First-principles data

HSE predicts that Cs3Li3P2 (space group R-3m) (on the lattice of Cs3Li3As2) has a calculated band gap E_g of 1.71 eV.

HISS+SOC gives AlAsSiSe (space group P3m1, no. 156) (ε_[11-20] = +1%, uniaxial) a calculated band gap E_g of 1.84 eV.

GGA-PBEsol predicts that Ga3BNAs3 (space group Amm2, no. 38) has a calculated band gap E_g of 0.00 eV.

HSE gives InAuHf (space group F-43m, no. 216) (-1% isotropic strain within the (001) plane) a calculated band gap E_g of 0.59 eV.

HSE predicts that YMg6Sc (space group P4/mmm, no. 123) has a calculated band gap E_g of 0.00 eV.

HSE gives alpha-SnS (space group Pnma) a calculated band gap E_g of 1.35 eV. Experiment gives SnS (Pnma) a band gap of 1.1 eV (orthorhombic, approximate).

HSE gives AgCoBa2C (space group P4/mmm, no. 123) (pressure: 1.5 GPa) a calculated band gap E_g of 0.00 eV.

HSE gives Mg3NSb (space group Pm-3m) (at 2 GPa) a calculated band gap E_g of 1.45 eV. Experimentally, Mg3NSb (Pm-3m) has a smallest direct gap of 1.3 eV (film, 295 K, optical absorption onset).

HSE gives Ba2GaTaO6 (space group Fm-3m) a calculated band gap E_g of 5.58 eV.

HSE gives Al2BeTe3Se (space group P1, no. 1) (ε_[100] = -3%, uniaxial) a calculated band gap E_g of 2.38 eV.

HISS+SOC predicts that In2PSb (space group C2/m, no. 12) has a calculated band gap E_g of 0.00 eV.

HSE predicts that HfZrTa2Si2 (space group Cm) has a calculated band gap E_g of 0.00 eV.

r2SCAN+D3(BJ) gives Zn4Mg3O7 (space group R3m, no. 160) a calculated band gap E_g of 1.76 eV.

LDA predicts that InAu2Ca (space group P4/mmm, no. 123) has a calculated band gap E_g of 0.00 eV.

PBEsol+DMFT predicts that RbKPdBr4 (space group Pmmm) has a calculated band gap E_g of 1.39 eV.

HSE predicts that AuPdCa2 (space group Immm, no. 71) has a calculated band gap E_g of 0.00 eV.

GGA-PBEsol gives CuAu-I-type PdMn (+1% isotropic strain within the (001) plane) a calculated band gap E_g of 0.00 eV.

B1WC predicts that Al2PbO4 (space group P6322, no. 182) has a calculated band gap E_g of 4.39 eV.

LDA predicts that NaGeCl3 (space group R3c) has a calculated band gap E_g of 3.64 eV.

HSE predicts that PdV2CaO8 (space group P-3, no. 147) has a calculated band gap E_g of 3.45 eV.

B3PW91 gives Al5PSb4 (space group I-4) a calculated band gap E_g of 2.22 eV.

HSE03 gives In2Ga3P3As2 (space group R3m) (+1.5% biaxial strain in the (11-20) plane) a calculated band gap E_g of 0.50 eV.

HSE predicts that MnRu2As (space group Fm-3m) has a calculated band gap E_g of 0.00 eV.

GGA-PBEsol predicts that post-perovskite MgGeO3 has a calculated band gap E_g of 2.77 eV. As measured, MgGeO3 (Pbca) has an optical gap of 5.68 eV (polycrystal, 295 K, diffuse reflectance).